Calculations on TiS3 (space group P21/m) (-0.75% biaxial strain in the (001) plane) with PBE+D3(BJ) yield a volume of 17.6 Å³/atom. In the lab, unstrained TiS3 (P21/m) shows a volume of 18.12 Å³/atom (293 K, diffraction).

Calculations on hexagonal diamond Si (under uniaxial strain of -0.5% in the [1-100] direction) with PBEsol yield a lowest optical phonon at the zone centre (negative if imaginary) of 94.06 cm⁻¹.

Calculations on Si2N2O (space group #36) (under biaxial strain of +0.5% in the (001) plane) with PBE yield a longest distance from Si to its first shell of neighbours of 1.747 Å and a strain normal to the (001) plane of -0.147 %.

Calculations on Hf4PtMg (space group C2/m) with TPSS (remark: doubtful: it includes the strain energy of another functional's geometry) yield a formation energy of -0.32 eV/atom.

With LDA, we obtain for Rh a density of states within about 0.2 eV of the Fermi level of 1.228 states/eV per atom and a mean Fermi velocity of 6.391 10⁵ m/s.

Calculations on a two-dimensional crystal of ordered Mg0.5Zn0.5Cl2 with PBE yield an ionization potential of 8.08 eV.

Calculations on Li3FeN2 (lithium iron nitride) (space group #72) (under uniaxial strain of +1% in the [010] direction) with PET-OMat-S (machine-learned potential) yield a volume of 9.1 Å³/atom.

With PET-OMAD-S+D3(BJ) (machine-learned potential), we obtain for KMo3S3 (potassium molybdenum sulfide) (space group #176) (-1.5% equibiaxial strain in (0001), other strain components zero) an energy relative to the unstrained cell of 2.176 meV/atom and a mean in-plane stress, positive in tension of -1.296 GPa.

Calculations on ferruccite (NaBF4) (under biaxial strain of -1% in the (001) plane) with PBE yield a volume of 12.4 Å³/atom. When unstrained NaBF4 (Cmcm) is measured, the volume is 12.11 Å³/atom (diffraction).

Calculations on a two-dimensional crystal of Ti2Sn2S7Se (εxx = +3.2%, other strain components zero, x ∥ shortest lattice vector) with PBEsol (remark: doubtful) yield an energy relative to the unstrained cell of 6.578 meV/atom.

With HSE06, we obtain for ordered Si0.1Ge0.9 (space group #160) (remark: doubtful: the step to a band edge, which was taken from another method's bands, may not hold here) a calculated band gap of 0.84 eV.

Calculations on TaN (tantalum nitride) (space group #194) with PBE yield a formation energy of -0.93 eV/atom. In the lab, TaN (phase not stated) shows a formation enthalpy of -58.2 kcal/mol (298 K).